Simulation summary

crystal & space group & method & cell volume per atom [Å^3/atom] & measured \\
\hline
magnesium silver antimonide & P-1, No. 2 & r²SCAN & 24 & MgAgSb (I-4c2): volume 22.27 Å³/atom (diffraction) \\